Computed values

compound; symmetry; case; method; result; expt.
tetragonal Zr2MnCu; P4/mmm; titanium incorporated on the manganese sublattice, substituted fraction x = 1/8; PBEsol; "lattice constant a 3.198 Å; lattice constant c 6.418 Å; mean distance from the doped site to its 8 nearest neighbours 2.815 Å; change in volume per atom 1.411 %"; -
tetragonal BaTiPt; P4/nmm; nickel incorporated on the platinum sublattice, substituted fraction x = 1/8; r²SCAN; "lattice constant a 4.506 Å; lattice constant c 7.952 Å; mean distance from the doped site to its 4 nearest neighbours 2.428 Å; change in volume per atom 1.589 %"; -
calcite CaCO3; R-3c; B substituting for C, 1 in 8; HSE06; "lattice constant a 5.010 Å; lattice constant c 17.20 Å; mean distance from the doped site to its 3 nearest neighbours 1.348 Å; change in volume per atom 0.581 %"; -
Pt9Zn2Sn; P4/mmm; Cu substituting for Pt (site 1 of 4), 1 in 18; r²SCAN; "lattice constant a 3.950 Å; lattice constant c 11.66 Å; mean distance from the doped site to its 12 nearest neighbours 2.795 Å; change in volume per atom -0.807 %"; -
SrPd2Ge2; I4/mmm; Ta substituting for Sr, 1 in 5; r²SCAN; "lattice constant a 4.338 Å; lattice constant c 10.18 Å; mean distance from the doped site to its 18 nearest neighbours 3.379 Å; change in volume per atom -3.791 %"; -
Sc3InN4; Pmmn; Sn substituting for Sc (site 2 of 3), 1 in 12; r²SCAN; "lattice constant a 3.216 Å; lattice constant b 4.533 Å; lattice constant c 12.87 Å; mean distance from the doped site to its 6 nearest neighbours 2.240 Å; change in volume per atom 0.300 %"; -
orthorhombic Sr2Mg4SnGe3; C222; calcium incorporated on the strontium sublattice, substituted fraction x = 1/6; r²SCAN; "lattice constant a 6.479 Å; lattice constant b 6.508 Å; lattice constant c 11.49 Å; mean distance from the doped site to its 16 nearest neighbours 3.573 Å; change in volume per atom -0.748 %"; -
triclinic Hf3Ta3NbC7; P1; -; r²SCAN; "lattice constant a 3.206 Å; lattice constant b 5.554 Å; lattice constant c 9.616 Å"; -
monoclinic Ag3SbS2Se2; C2; oxygen incorporated on the sulfur sublattice, substituted fraction x = 1/8; r²SCAN; "lattice constant a 12.85 Å; lattice constant b 5.812 Å; lattice constant c 6.014 Å; mean distance from the doped site to its 4 nearest neighbours 2.397 Å; change in volume per atom -3.172 %"; -
tetragonal ordered W0.5Mo0.5Al; P4mm; -; r²SCAN; "lattice constant a 3.230 Å; lattice constant c 5.858 Å"; -
trigonal ordered HfS1.25Se0.75; P3m1; scandium incorporated on the hafnium sublattice (site 2 of 4), substituted fraction x = 1/12; r²SCAN+D3(BJ); "lattice constant a 3.666 Å; lattice constant c 24.06 Å; mean distance from the doped site to its 6 nearest neighbours 2.630 Å; change in volume per atom -0.342 %"; -
rhombohedral AuSn3Te4; R3m; -; r²SCAN; "lattice constant a 4.387 Å; lattice constant c 46.19 Å"; -
wurtsalt ZnZrN2; -; -; HSE06; "lattice constant a 3.271 Å; lattice constant c 5.285 Å"; -
alpha-AgVO3; C2/c; -; r²SCAN; "lattice constant a 10.73 Å; lattice constant b 9.963 Å; lattice constant c 5.773 Å; density 4.760 g/cm³; mean distance to the nearest neighbour 1.807 Å; β of the conventional cell 110.8 °"; "a = 10.437, b = 9.897, c = 5.532 Å (X-ray diffraction, on the paper's own axes); AgVO3 (orthorhombic): density 5200 kg/m³"
Cd2HgS3; P1; -; r²SCAN; "lattice constant a 5.898 Å; lattice constant b 7.215 Å; lattice constant c 8.332 Å"; -
tetragonal Ag2CuPTe4; I-4; palladium incorporated on the silver sublattice (site 2 of 2), substituted fraction x = 1/8; r²SCAN; "lattice constant a 6.305 Å; lattice constant c 11.43 Å; mean distance from the doped site to its 4 nearest neighbours 2.671 Å; change in volume per atom -1.141 %"; -